optB88-vdW gives Pb₃SSe₂ [C2/c, #15] (remark: without LO-TO splitting) a highest zone-center phonon of 181 cm⁻¹. MACE-MPA-0 (machine-learned potential) predicts that MnIrRhSn [Pmmm, #47] (remark: not the ground state; without LO-TO splitting) has a highest zone-center phonon of 217 cm⁻¹. HSE06 gives TiNbCr₄ [F-43m, #216] (remark: without LO-TO splitting) a highest zone-center phonon of 422 cm⁻¹. r²SCAN predicts that Sc₂AlF₉ [P-3m1, #164] (remark: without LO-TO splitting) has a highest zone-center phonon of 699 cm⁻¹. Experiment gives InAs (P63mc) a highest zone-centre phonon of 217.2 cm⁻¹ (nanostructure, 78 K, Raman scattering). r²SCAN gives 2H-InAs (+2% uniaxial strain along [11-20], other dimensions held) (remark: without LO-TO splitting) a highest zone-center phonon of 206 cm⁻¹. r²SCAN gives RhAl₃ [Pm-3n, #223] (remark: without LO-TO splitting) a highest zone-center phonon of 588 cm⁻¹. r²SCAN predicts that Rb₃K₃OS₂ [Fmm2, #42] (remark: without LO-TO splitting) has a highest zone-center phonon of 367 cm⁻¹. r²SCAN predicts that ordered MgGe₀.₅Si₀.₅P₂ [I-4, #82] (on the lattice of Mg2SnSiP4) (remark: without LO-TO splitting) has a highest zone-center phonon of 428 cm⁻¹. PET-OMat-S (machine-learned potential) predicts that La₂AuCu [Pm, #6] (remark: without LO-TO splitting) has a highest zone-center phonon of 117 cm⁻¹. MACE-MPA-0 (machine-learned potential) gives Ir3Cu [R-3m] (remark: without LO-TO splitting) a highest zone-center phonon of 216 cm⁻¹. MACE-MPA-0 (machine-learned potential) gives Ti₂Fe [Cmcm, #63] (remark: without LO-TO splitting) a highest zone-center phonon of 246 cm⁻¹. SG4 predicts that KCuS [P-6m2, #187] (remark: without LO-TO splitting) has a highest zone-center phonon of 264 cm⁻¹.